{"formula": "orthorhombic Nb₅PdRh₆", "sg": "Immm", "xc": "DFT-r2SCAN", "heat of formation [eV/atom]": -0.44}
{"formula": "monoclinic FeNiPtRh₂", "sg": "P2₁/m", "xc": "DFT-r2SCAN", "heat of formation [eV/atom]": -0.12}
{"formula": "orthorhombic CuO₆Pd₃", "sg": "Cmmm", "xc": "DFT-r2SCAN", "heat of formation [eV/atom]": -0.57}
{"formula": "tetragonal PtSi₂SrZn", "sg": "I4̄m2", "xc": "DFT-r2SCAN", "heat of formation [eV/atom]": -0.66}
{"formula": "PaGeMoO6", "sg": "P-31c", "xc": "r²SCAN+U", "heat of formation [eV/atom]": -2.56}
{"formula": "tetragonal LaPd₂Zn₄", "sg": "P4₂/mnm", "xc": "DFT-r2SCAN", "heat of formation [eV/atom]": -0.59}
{"formula": "orthorhombic FITl₂", "sg": "Pnma", "xc": "r²SCAN+rVV10", "heat of formation [eV/atom]": -1.30}
{"formula": "K4Ho3BiTe8", "sg": "R-3m", "xc": "r²SCAN+rVV10", "heat of formation [eV/atom]": -1.42}
{"formula": "KSr2NpO5", "sg": "Immm", "xc": "r²SCAN+U", "heat of formation [eV/atom]": -2.98}
{"formula": "rhombohedral Rh₂Sr₃Zn", "sg": "R3̄c", "xc": "DFT-r2SCAN", "heat of formation [eV/atom]": -0.29}
{"formula": "C14 YMg2", "sg": "P63/mmc", "xc": "DFT-r2SCAN", "heat of formation [eV/atom]": -0.11, "observed": "formation enthalpy -42.61 kJ/mol (calorimetry)"}
{"formula": "orthorhombic CsLiNp₂Se₄", "sg": "Cmcm", "xc": "r²SCAN+rVV10", "heat of formation [eV/atom]": -1.76}
{"formula": "orthorhombic Ba₂S₅ScY", "sg": "Cmc2₁", "xc": "r²SCAN+rVV10", "heat of formation [eV/atom]": -2.40}
{"formula": "C7H6N6O6", "sg": "P-1", "xc": "r²SCAN+rVV10", "heat of formation [eV/atom]": -0.15}
{"formula": "monoclinic O₅PuSb", "sg": "C2/c", "xc": "r²SCAN+U", "heat of formation [eV/atom]": -2.30}
{"formula": "orthorhombic Cu₉Ni₂Y₃", "sg": "Immm", "xc": "DFT-r2SCAN", "heat of formation [eV/atom]": -0.19}
{"formula": "hexagonal AuBiC₂Sc₄", "sg": "P6̄m2", "xc": "DFT-r2SCAN", "heat of formation [eV/atom]": -0.74}
{"formula": "gamma-indium(III) selenide", "sg": "P6₁", "xc": "r²SCAN+rVV10", "heat of formation [eV/atom]": -0.67, "observed": "In2Se3 (phase not stated): formation enthalpy -82 kcal/mol (298 K)"}
{"formula": "cubic NbV₂W", "sg": "Fm3̄m", "xc": "DFT-r2SCAN", "heat of formation [eV/atom]": -0.01}
{"formula": "monoclinic Ba₂In₃Rh₂", "sg": "C2/m", "xc": "DFT-r2SCAN", "heat of formation [eV/atom]": -0.55}
{"formula": "trigonal CrO₈S₂Tl", "sg": "P3̄", "xc": "r²SCAN+U", "heat of formation [eV/atom]": -1.73}
{"formula": "La2Rh", "sg": "R-3m", "xc": "DFT-r2SCAN", "heat of formation [eV/atom]": -0.60}
{"formula": "monoclinic BrP₇Sr₂", "sg": "P2₁/m", "xc": "DFT-r2SCAN", "heat of formation [eV/atom]": -0.86}
{"formula": "tetragonal CuPdPtRh", "sg": "P4mm", "xc": "DFT-r2SCAN", "heat of formation [eV/atom]": -0.05}
{"formula": "tetragonal AgAl₃Fe₂", "sg": "P4/mmm", "xc": "DFT-r2SCAN", "heat of formation [eV/atom]": -0.15}
{"formula": "TbB6", "sg": "Pm-3m", "xc": "DFT-r2SCAN", "heat of formation [eV/atom]": -0.48}
{"formula": "CH4O7P2Pu", "sg": "P-1", "xc": "r²SCAN+rVV10", "heat of formation [eV/atom]": -1.89}
{"formula": "hexagonal NbTi₂Zn₆", "sg": "P6/mmm", "xc": "DFT-r2SCAN", "heat of formation [eV/atom]": -0.18}
{"formula": "monoclinic CrF₆Ge₂", "sg": "C2/c", "xc": "r²SCAN+U+rVV10", "heat of formation [eV/atom]": -2.28}
{"formula": "monoclinic Br₃Cl₆I₂Sb", "sg": "C2/m", "xc": "r²SCAN+rVV10", "heat of formation [eV/atom]": -0.50}
{"formula": "triclinic Cu₂F₈KSn", "sg": "P1̄", "xc": "r²SCAN+U", "heat of formation [eV/atom]": -2.30}
{"formula": "NaMgIn2Br5", "sg": "Cmc21", "xc": "r²SCAN+rVV10", "heat of formation [eV/atom]": -1.23}